Calculated properties

Calculations on NaLiMg2F6 (Amm2) (at 10 GPa) with MS2 yield an electron effective mass of 0.57 m_0.
With GGA-PBEsol, we obtain for ordered InP0.5As0.5 (P-4m2) ((001) biaxial strain, ε = +1.5%) an out-of-plane strain ε⊥ for the (001) orientation of -1.671 %.
With PET-OMAD-S (machine-learned potential), we obtain for ZnIn2Se4 (I-4) an atomic volume of 26 A^3/atom. When ZnIn2Se4 (I-4) is measured, the volume is 26.60 Å³/atom (diffraction).
Calculations on cubic perovskite PbHfO3 (Pmmm prior to relaxation) with r²SCAN (remark: doubtful: it includes the strain energy of another functional's geometry) yield an energy relative to the Pm-3m phase of 0.02 meV atom⁻¹.